When ScIn3GaN5 (R3m) (-2.25% biaxial strain in the (0001) plane) is calculated with HSE06, the lowest optical phonon at the zone centre (negative if imaginary) is 50.20 cm⁻¹.

We ran PBEsol on tetragonal Zr4N3 (I4/mmm, No. 139) and found that its lowest optical phonon at the zone centre (negative if imaginary) is 179.3 cm⁻¹, its resistivity from phonons at 300 K (in the basal plane) is 33.47 μΩ cm, its resistivity from phonons at 300 K (along c) is 31.02 μΩ cm, its electron-phonon coupling constant λ is 0.541 and its electrons' mean free path at 300 K is 5.112 nm.

We ran HSE06 on rhombohedral Ba3NiO4 (R-3c, No. 167) (uniaxial ε_[11-20] = +2.4%, ε_⊥ = 0) and found that its lowest optical phonon at the zone centre (negative if imaginary) is -1100 cm⁻¹.

We ran r2SCAN on rhombohedral B7P4Sb3 (R3m, No. 160) and found that its lowest optical phonon at the zone centre (negative if imaginary) is 65.33 cm⁻¹.

We ran PET-OMat-S (machine-learned potential) on orthorhombic MoPt3 (Pmmn, No. 59) (under biaxial strain of -1.6% in the (100) plane) and found that its lowest optical phonon at the zone centre (negative if imaginary) is 78.00 cm⁻¹.

When orthorhombic SrSn4Se5 (Immm, No. 71) (-1% axial strain in the [010] direction) is calculated with r2SCAN, the lowest optical phonon at the zone centre (negative if imaginary) is -50.28 cm⁻¹.

We ran r2SCAN+D3(BJ) on rhombohedral gallium(II) sulfide (GaS) (R-3m, No. 166) and found that its lowest optical phonon at the zone centre (negative if imaginary) is 83.46 cm⁻¹, its mean lattice thermal conductivity at 300 K is 22.81 W/(m K), its lattice thermal conductivity across the c axis at 300 K is 32.90 W/(m K) and its mean lattice thermal conductivity at 300 K with a single isotope of each element is 24.07 W/(m K). Experimentally, GaS (P63/mmc) has a thermal conductivity of 10 W/(m K) (single crystal, in the basal plane, 295 K, steady-state heat flow).

We ran PBEsol on ceria (CeO2) (Fm-3m) (-3% biaxial strain in the (110) plane) and found that its lowest optical phonon at the zone centre (negative if imaginary) is 283.5 cm⁻¹, its mean electronic relative permittivity is 7.621 and its long-wavelength refractive index (mean over directions) is 2.761. In experiments on unstrained CeO2 (cubic, Fm-3m), the refractive index is 2.2 (at 5000 nm). In experiments on unstrained CeO2 (fluorite, Fm-3m), the electronic permittivity is 5.31.

We ran PET-MAD-S 1.6 (machine-learned potential) on D023 Pd3In (+2% biaxial (100) strain at constant perpendicular cell length) and found that its lowest optical phonon at the zone centre (negative if imaginary) is 79.43 cm⁻¹.

We ran EAM (force field) on tetragonal Pt5Mg (P4/mmm, No. 123) and found that its lowest optical phonon at the zone centre (negative if imaginary) is 38.75 cm⁻¹.

When orthorhombic Ga3AlNAs3 (Pmm2, No. 25) is calculated with PBEsol, the lowest optical phonon at the zone centre (negative if imaginary) is 60.35 cm⁻¹.

When half-Heusler VNiSb (P = 2.5 GPa) is calculated with HSE06, the lowest optical phonon at the zone centre (negative if imaginary) is -371.8 cm⁻¹.

We ran r2SCAN on rhombohedral zinc zirconate (ZnZrO3) (R-3, No. 148) (lattice parameters set to ZnTiO3 values) and found that its lowest optical phonon at the zone centre (negative if imaginary) is 164.6 cm⁻¹, its mean electronic relative permittivity is 4.595, its long-wavelength refractive index (mean over directions) is 2.144 and its birefringence (extraordinary less ordinary index) is -0.119.

When orthorhombic rubidium hydrogen sulfide (RbHS) (Cmcm, No. 63) (+2% biaxial (001) strain at constant perpendicular cell length) is calculated with r2SCAN, the lowest optical phonon at the zone centre (negative if imaginary) is 45.20 cm⁻¹, the mean electronic relative permittivity is 2.640 and the long-wavelength refractive index (mean over directions) is 1.625.

We ran PBEsol on rhombohedral Cu4SnSb (R-3m, No. 166) and found that its lowest optical phonon at the zone centre (negative if imaginary) is 28.87 cm⁻¹.

We ran PBEsol on tetragonal HfCo3Al2 (P4/mmm, No. 123) and found that its lowest optical phonon at the zone centre (negative if imaginary) is 102.6 cm⁻¹.